DFT results

Formula	Symmetry	System	observed	Method	Remark	Result
CdCo₃N	Pm3̄m, no. 221	-	a = 3.842 Å (powder XRD)	DFT (PBEsol)	-	lattice parameter along the a axis 3.787 Å; D_calc 9.269 g cm⁻³; average nearest-neighbor distance 2.051 Å
BiSrBa	Imm2, no. 44	(100) biaxial strain, ε = -3.6%	-	DFT (PBE)	-	lattice parameter along the a axis 5.364 Å; lattice constant b 5.101 Å; lattice constant c 18.02 Å; D_calc 5.846 g cm⁻³; average nearest-neighbor distance 3.431 Å; minimum first-shell coordination distance d_min of Bi 3.363 Å
V2WMoS8	Pmm2	+0.8% biaxial strain in the (010) plane	-	PBE+D3(BJ)	-	lattice parameter along the a axis 3.170 Å; lattice constant b 11.75 Å; lattice constant c 5.502 Å; D_calc 5.171 g cm⁻³; average nearest-neighbor distance 2.359 Å; minimum first-shell coordination distance d_min of V 2.344 Å
FeMnCr₄B₄	P4/m, no. 83	-	-	DFT (PBEsol)	-	lattice parameter along the a axis 5.449 Å; lattice constant c 2.879 Å; D_calc 7.033 g cm⁻³; average nearest-neighbor distance 2.021 Å; minimum first-shell coordination distance d_min of B 1.803 Å; longest B–X distance (X = first-shell neighbor) 1.803 Å
Mn₃O₂F₄	Pmn2₁, no. 31	-	-	DFT (PBE)	-	lattice parameter along the a axis 9.646 Å; lattice constant b 4.735 Å; lattice constant c 4.668 Å; D_calc 4.249 g cm⁻³; average nearest-neighbor distance 1.976 Å
Sc3NiGe3	Pnma	-	-	DFT (PBE)	-	lattice parameter along the a axis 11.94 Å; lattice constant b 4.045 Å; lattice constant c 10.30 Å
rhombohedral FeF₃	R3̄c, no. 167	-	a = 5.205, c = 13.321 Å (VF3 type)	DFT (PBE)	doubtful	lattice parameter along the a axis 5.419 Å
Zn₃Y₂Sb₄	P4̄3m, no. 215	under 1 GPa pressure	-	DFT (PBEsol)	-	lattice parameter along the a axis 6.518 Å; D_calc 5.162 g cm⁻³; average nearest-neighbor distance 2.803 Å; mean distance between the yttrium site and the 4 closest atoms 2.823 Å